First-principles data

With DFT (PBEsol), we obtain for Zr$_2$ZnIn (space group Cmmm) (remark: without LO-TO splitting) a highest zone-center phonon frequency of 234 cm⁻¹.

Measurements on unstrained AlP (F-43m) find a band gap of 2.45 eV (300 K, indirect). With DFT (PBEsol), we obtain for zinc-blende aluminum phosphide (space group F$\bar{4}$3m) (+1.5% [110]/[001] shear strain) a theoretical band gap of 1.38 eV.

Calculations on MoCu (space group P4/mmm) with DFT (PBEsol) yield a bulk modulus of 222 GPa.

Experimentally, unstrained MoP2 (orthorhombic Cmc21) has a resistivity of 25.78 μΩ cm (single crystal, 300 K, four-probe resistivity). With DFT (PBEsol), we obtain for molybdenum diphosphide (space group Cmc2$_1$) (+2.25% [001]/[010] shear strain) (remark: doubtful) a resistivity at 300 K of 40.9 μΩ cm.